{"compound": "ScNbC₂", "space_group": "P6₃/mmc, #194", "system": "(112̄0) face, 6.4 Å film", "method": "BLYP", "electronic density of states near the Fermi level (within about 0.2 eV) [states/eV per atom]": 0.333}
{"compound": "KNaPdS2", "space_group": "Cmc21", "system": "neutral Na vacancy, 50-atom cell", "method": "DFT (PBEsol)", "remark": "doubtful", "net magnetic moment of the simulation cell (spin only) [μB]": 0.195, "largest local spin magnetic moment μ_spin [μB]": 0.019}
{"compound": "TiPt₈", "space_group": "I4/mmm, #139", "system": "lithium on the platinum site (LiPt) (next to 11 Pt and 1 Ti), 4.17% Li", "method": "DFT (PBEsol)", "electronic density of states near the Fermi level (within about 0.4 eV) [states/eV per atom]": 0.743}
{"compound": "AsS2", "system": "sheet", "method": "vdW-DF-C09", "electron affinity [eV]": 3.77}
{"compound": "L12 NbRu3", "space_group": "Pm-3m", "system": "Pt substituting for Ru, 1 in 24", "method": "r2SCAN meta-GGA", "ΔE_sub [eV]": -1.15}
{"compound": "LaAuAsH", "space_group": "P3m1, #156", "system": "(112̄0) face, 13.0 Å film", "method": "HSE06 hybrid DFT", "remark": "doubtful: it includes the strain energy of another functional's geometry", "specific surface energy [J/m²]": 0.70}
{"compound": "PbSeO₄", "space_group": "P2₁/c, #14", "system": "(001) face, 3.5 Å film", "method": "HSE06 hybrid DFT", "theoretical energy band gap [eV]": 5.30, "observed": "bulk PbSeO4 (P21/c): band gap 4.3 eV (powder, diffuse reflectance)"}
{"compound": "TaCo", "space_group": "Cmcm, #63", "system": "(010) face, 4.1 Å film", "method": "SOGGA", "electronic density of states near the Fermi level (within about 0.2 eV) [states/eV per atom]": 1.462}
{"compound": "Ga₂AlB₃As₆", "space_group": "Cm, #8", "system": "neutral boron monovacancy (VB) (site 3 of 3), 48-atom cell, from the pure elements", "method": "MACE-MPA-0 (machine-learned potential)", "E_f [eV]": 0.19}
{"compound": "VNi₁₄Ga", "space_group": "P4/mmm, #123", "system": "neutral nickel monovacancy (v_Ni) (site 3 of 5), 32-atom cell", "method": "r2SCAN meta-GGA", "remark": "doubtful", "average nearest-neighbor outward relaxation at the defect site [Å]": -0.021, "maximum host-atom displacement Δr_max [Å]": 0.033}
{"compound": "CuGeF₆", "space_group": "P1̄, #2", "system": "neutral antisite copper on the germanium sublattice (CuGe), 32-atom cell, from the pure elements", "method": "SevenNet-l3i5 (machine-learned potential)", "E_f [eV]": 5.76}
{"compound": "BaMnFeP₂", "space_group": "I4̄m2, #119", "system": "(100) face, 3.8 Å film", "method": "r2SCAN+rVV10", "WF [eV]": 3.81}